Compound; Symmetry; measured; Method; Volume [Å³/atom]
Rb₃LiCl₄; R3̄c; -; r²SCAN+rVV10; 31.1
Ni₂TeS₃; P3̄m1; -; r²SCAN+rVV10; 17.3
Y₃CuSnS₇; P6₃; -; r2SCAN; 21.4
V₅Si₃; I4/mcm; volume 13.21 Å³/atom (diffraction); r2SCAN; 12.8